Computed values

compound & symmetry & system & lab value & method & remark & result \\
\hline
ordered Mg0.2Cd0.8O & P3m1, #156 & - & - & r2SCAN+rVV10 & - & ΔH_f -1.51 eV atom⁻¹ \\
Hg2ZnS3 & Cc & - & - & the study of doping limits (r2SCAN+rVV10, against HSE06's band edges) & - & n-type pinning energy below the CBM -0.44 eV; p-type Fermi level limit above E_v 0.07 eV \\
Ho4SnSe3 & I4/mmm, #139 & - & - & r2SCAN+rVV10 & - & modulus of rigidity 49 GPa; modulus of elasticity in tension 122 GPa \\
MnPd3Ge2 & Pnma, #62 & - & - & r²SCAN & the magnetic order is undecided & maximum local magnetic moment 3.97 μB; saturation magnetisation μ_0M_s 0.51 T; Fermi-level spin polarization magnitude 25 %; E(lowest non-FM order) − E(FM) 3 meV per magnetic atom \\
Ti2CP & P63/mmc, #194 & - & - & r²SCAN & - & modulus of rigidity 124 GPa; modulus of elasticity in tension 307 GPa \\
Zr3Ni2Ge3 & Cmcm, #63 & (010) face, spin polarisation off & - & r²SCAN & - & WF 3.38 eV \\
BiScS2 & C2/c, #15 & (511) face & - & r2SCAN+rVV10 & - & WF 4.90 eV \\
Mg4Ag2Ga5 & P2/m, #10 & (102) face & - & r²SCAN & - & WF 4.09 eV \\
IrSiTe & Pbca, #61 & - & - & r²SCAN & - & high-frequency dielectric constant ε_∞ (r2SCAN) 16.76 \\
L21 Co2MnGe & - & (110) face & - & r²SCAN & on (110), N next to Co and Mn, H to Co & r2SCAN E_act for NH3_ads dissociation 0.90 eV; DFT-r2SCAN reaction barrier for NH3 dissociation starting from the free molecule and clean surface 0.13 eV; DFT-r2SCAN transition-state energy for bond cleavage in NH3 0.133 eV \\
VFe6Ge & P4/mmm & - & - & r²SCAN & - & magnetization M 0.00 μB/atom \\
Ca3SnN & Pm-3m, #221 & - & - & r²SCAN & - & magnetization M 0.09 μB/atom \\
Mg2OSe & I-42d & - & - & r²SCAN & - & ΔH_f -2.05 eV atom⁻¹ \\
alpha-Zr & - & - & density = 6490 kg/m³ (343 K), cohesive energy = 6.34 eV per atom & r2SCAN+rVV10 & - & density 6.51 g/cm3; energy above the lowest-energy combination of other phases 15 meV atom⁻¹; cohesive energy (E_coh) 5.97 eV atom⁻¹; Fermi-level density of states 0.76 per eV per atom \\
Ti2V2C3 & R-3m & - & - & r²SCAN & - & ΔH_f -0.80 eV atom⁻¹ \\
GeNbTe6 & Pm, #6 & (10-1) face & - & r2SCAN+D4 & - & specific surface energy 0.24 J m-2 \\
Bi6TeO12 & R-3, #148 & - & - & r²SCAN & - & ΔH_f -1.28 eV atom⁻¹ \\
Zr14Al28C34F & R3, #146 & spin polarisation off & - & r²SCAN & - & density 4.41 g/cm3; cohesive energy (E_coh) 6.28 eV atom⁻¹; Fermi-level density of states 0.075 per eV per atom \\
ordered CuGa0.5Al0.5S2 & I-4, #82 & (101) face & - & r²SCAN & - & specific surface energy 0.57 J m-2 \\
KPt2Se3 & R-3m, #166 & - & - & r2SCAN+rVV10 & - & magnetization M 0.00 μB/atom \\
zinc-blende CoO & - & - & CoO (Fm-3m): volume = 9.71 Å³/atom (diffraction) & r²SCAN & - & average volume per atom 11.4 Å^3/atom \\
Zr4Cu3 & I4/mmm, #139 & - & - & r²SCAN & - & magnetization M 0.00 μB/atom \\
La8Rh5Cu & I-4 & - & - & r²SCAN & - & magnetization M 0.00 μB/atom \\
Cu16ZnGeB14Se32 & I-4, #82 & spin polarisation off & - & r2SCANh & - & average volume per atom 17.4 Å^3/atom \\